crystal, space group, case, measured, functional, calculated band gap [eV]
BiSbSeTe₂, R3m, "isolated sheet, 3-layer", -, rSCAN, 0.5
SnHgSe2, Cm, "sheet, 3 layers", -, HSE06@PBE, 1.2
TiSn2S6, C2/m, "sheet, 2 layers", -, LDA, 0.4
Cd₂MgSeTe₂ (112̄0), P3m1, 8.9 Å thick layer, -, r2SCAN, 2.2
wurtzite CdS, P63mc, "(11-20) surface, 4.2 Å film", "bulk CdS (greenockite, P63mc): band gap = 2.4 eV", revPBE, 2.6
GeBi₂SeTe₃, R3m, "isolated sheet, 1 ML", -, rev-vdW-DF2, 0.0
AlGaAs₂, P3m1, -, -, HSE06@PBE, 1.5
NbYBa₂O₆ (110), Fm3̄m, 12.0 Å thick layer, "bulk NbYBa2O6 (Fm-3m): band gap = 3.8 eV (powder, diffuse reflectance)", PBE, 2.5